First-principles data

1. Co4SiGe3 (Cm): SevenNet-l3i5 (machine-learned potential) volume 13 Å³/atom
2. Rh3Pt (Pm-3m, No. 221): PET-OMat-S (machine-learned potential) volume 14 Å³/atom
3. Zn2Cd2Se2STe (Pmm2, No. 25): Stillinger-Weber (force field) volume 26 Å³/atom
4. YSbI6 (R3, No. 146): r2SCAN+D3(BJ) volume 42 Å³/atom
5. LaGe2NbO8 (I-4m2, No. 119): DFT-LDA volume 12 Å³/atom
6. Hf3Sb (P6_3/mmc, No. 194): PET-OMAD-S (machine-learned potential) volume 21 Å³/atom
7. iron diantimonide (FeSb2) (Pnnm, No. 58): PET-OMat-S (machine-learned potential) volume 20 Å³/atom [measured: volume = 20.32 Å³/atom (diffraction)]
8. CdI2-type anhydrous magnesium chloride: r2SCAN+rVV10 volume 22 Å³/atom [measured: volume = 22.68 Å³/atom (diffraction)]
9. Al2GaF9 (P-3m1): AM05 volume 12 Å³/atom
10. Na2TaNbO6 (Amm2, No. 38): GGA-PBE volume 17 Å³/atom
11. ordered Si1.5Sn0.5C (Cmc2_1, No. 36): DFT-LDA volume 14 Å³/atom
12. Tl3InS4 (I422, No. 97): vdW-DF volume 30 Å³/atom